First-principles data

[GGA-PBEsol] RuNi2Al3 (P4/mmm): single-crystal elastic constant C33 = 323.8 GPa, single-crystal elastic constant C44 = 116.8 GPa, direction-averaged Drude plasma frequency = 5.237 eV, bare in-plane plasma frequency ω_p,ab = 5.855 eV, Drude plasma energy ħω_p along the c axis = 3.703 eV, directionally averaged resistivity–mean free path product = 11.26 10⁻¹⁶ Ω m²
[MACE-MPA-0 (machine-learned potential)] In2BNP2 (Cm, #8), uniaxial [001] strain of -2.25%, laterally clamped (remark: without LO-TO splitting): ω_max(Γ) = 662 cm⁻¹
[r2SCAN meta-GGA] Pt4Ni3PdSi4 (I-42m, #121): volume per atom = 13 A^3/atom
[HSE06 hybrid DFT] Si2Ge3C (Imm2, #44), P = 5 GPa (remark: without LO-TO splitting): ω_max(Γ) = 701 cm⁻¹
[GGA-PBEsol] Pt3Se4Te2 (P-3m1, #164): density of states within about 0.2 eV of the Fermi energy = 0.302 states/eV per atom
[GGA-PBEsol] CoNiVSi3 (I2_12_12_1, #24): v_t (polycrystal) = 4.203 km s⁻¹, elastic Debye temperature θ_D = 594.9 K
[r2SCAN meta-GGA] In2GaAsPSb (Cm, #8), shear strain of +2.25% between the [100] and [010] directions: strain energy = 1.100 meV per atom, τ_shear = 0.569 GPa
[HSE06 hybrid DFT] LaCo2As2 (Fmmm, #69): density of states within about 0.4 eV of the Fermi energy = 0.302 states/eV per atom, spin polarisation of the electronic states near the Fermi level = -1.66 %, largest on-site spin moment = 1.891 μB
[r2SCAN+D3(BJ)] V2CdCl6 (C2/m, #12) (remark: not the ground state): magnetic moment = 0.7 Bohr magnetons per atom
[r2SCAN meta-GGA] ScCu2Zn (Fm-3m, #225): density of states within about 0.2 eV of the Fermi energy = 0.562 states/eV per atom, average Fermi velocity = 5.290 10⁵ m/s, direction-averaged Drude plasma frequency = 5.650 eV, directionally averaged resistivity–mean free path product = 9.136 10⁻¹⁶ Ω m²
[optB88-vdW] CaCuP (P6_3/mmc, #194) (remark: without LO-TO splitting): ω_max(Γ) = 294 cm⁻¹
[r2SCAN+rVV10] Pb4F4I3Br (I4mm, #107): lowest ω_opt(Γ) (< 0 if imaginary) = 39.38 cm⁻¹
[PET-OMat-S (machine-learned potential)] B19 NbPt (remark: without LO-TO splitting): ω_max(Γ) = 204 cm⁻¹
[rev-vdW-DF2] Pb2SnSe2Te (P-3m1, #164), +4.5% biaxial (10-10) strain at constant perpendicular cell length (remark: without LO-TO splitting): ω_max(Γ) = 123 cm⁻¹
[PBEsol+U] SrCd2O3 (Immm, #71) (remark: doubtful: the gap is so narrow that the bands may be crossed or inverted): theoretical E_g = 0.0 eV
[PET-OMat-S+D3(BJ) (machine-learned potential)] TeS2 (R-3m, #166), +1.2% [11-20] uniaxial strain: volume per atom = 25 A^3/atom
[r2SCAN meta-GGA] SrNiF6 (R-3m, #166), -4.5% (11-20) biaxial strain (remark: without LO-TO splitting): ω_max(Γ) = 674 cm⁻¹
[PET-OMat-S (machine-learned potential)] La2Rh4Zn5In (Cmmm): elastic Debye temperature θ_D = 262.1 K
[GGA-PBEsol] LaAg2Al2 (I4/mmm), +1.5% biaxial strain in the (110) plane, other dimensions held: lowest ω_opt(Γ) (< 0 if imaginary) = 55.01 cm⁻¹
[rVV10] Ga6Se5S (P3m1), at 6 GPa (remark: without LO-TO splitting): ω_max(Γ) = 333 cm⁻¹
[r2SCAN meta-GGA] ordered GeS0.8Te0.2 (I-4m2, #119) (remark: without LO-TO splitting): ω_max(Γ) = 197 cm⁻¹
[DFT-LDA] In2S3 (C2/m): volume per atom = 26 A^3/atom; vs lab value: In2S3 (R-3c): volume = 21.83 Å³/atom (diffraction)
[PET-OMat-S (machine-learned potential)] ordered Sr0.5Ca0.5Te3 (P-4, #81): single-crystal elastic constant C11 = 45.04 GPa, single-crystal elastic constant C12 = 35.27 GPa, single-crystal elastic constant C13 = 16.88 GPa, single-crystal elastic constant C33 = 63.95 GPa, single-crystal elastic constant C44 = -1.84 GPa
[PBEsol+D3] ordered Mg0.5Zn0.5Se (R3m, #160): theoretical E_g = 1.6 eV
[r2SCAN+rVV10] Ag2Al (Cmcm, #63): volume per atom = 16 A^3/atom
[GGA-PBEsol] rock-salt AlP: volume per atom = 16 A^3/atom
[DFT-LDA] ordered Zn0.5Cd0.5As2 (P2/m, #10): volume per atom = 19 A^3/atom
[HSE06 hybrid DFT] Cs2AgAs (Cmcm): theoretical E_g = 1.7 eV
[r2SCAN meta-GGA] RuRhP (F-43m): electrical resistivity at 300 K = 12 μΩ·cm
[HSE06 hybrid DFT] SrZrPd2 (P4/mmm), -1.5% biaxial strain in the (001) plane, other dimensions held (remark: doubtful): average Fermi velocity = 4.889 10⁵ m/s
[rMS-RPBEl] VP (P-6m2, #187): volume per atom = 13 A^3/atom; vs lab value: VP (P63/mmc): volume = 13.62 Å³/atom (diffraction)
[GGA-PBEsol] CoBi (P6_3/mmc, #194) (remark: without LO-TO splitting): ω_max(Γ) = 228 cm⁻¹